Calculated properties

Crystal  Space group  System  Theory  Atomic volume [Å³/atom]  observed
Mg3Hg2ZnSe6  P3m1  -  PET-OMAD-S (machine-learned potential)  26  -
ZnCdHg₂S₂Te₂  No. 156  +1% isotropic strain within the (0001) plane  Stillinger-Weber (force field)  28  -
delta-WN  -  -  DFT (PBEsol)  10  volume = 10.23 Å³/atom (diffraction)
ordered Ge₀.₂₅Si₀.₇₅O₂  No. 65  +1.6% isotropic strain within the (001) plane  PET-OMAD-S+D3(BJ) (machine-learned potential)  8  -